When InAs (F-43m) is measured, the highest zone-centre phonon is 217 cm⁻¹ (at room temperature, by Raman scattering). With PET-OMat, harmonic, on a structure that the potential relaxed and DFT didn't, we obtain for zinc blende indium monoarsenide (remark: without LO-TO splitting) a highest phonon wavenumber at q = 0 (without LO–TO splitting) of 199 cm-1. Measurements on CuGaO2 (R-3m) find a highest zone-centre phonon of 729 cm⁻¹ (rhombohedral delafossite, Raman spectroscopy). Calculations on delafossite CuGaO2 (R-3m) with r2SCAN+D3 (remark: without LO-TO splitting) yield a highest phonon wavenumber at q = 0 (without LO–TO splitting) of 735 cm-1. When CeO2 (Fm-3m) is measured, the highest zone-centre phonon is 464 cm⁻¹ (cubic fluorite, ceramic, 300 K, Raman scattering). Calculations on ceria (CeO2) (Fm-3m) with r2SCAN0 (remark: without LO-TO splitting) yield a highest phonon wavenumber at q = 0 (without LO–TO splitting) of 462 cm-1. Measurements on Ti3GeC2 (P63/mmc) find a highest zone-centre phonon of 664 cm⁻¹ (highest Raman-active mode, A1g, Raman spectroscopy). Calculations on 312 MAX phase Ti3GeC2 with PBEsol, harmonic, on the crystal relaxed again in that (remark: without LO-TO splitting) yield a highest phonon wavenumber at q = 0 (without LO–TO splitting) of 679 cm-1.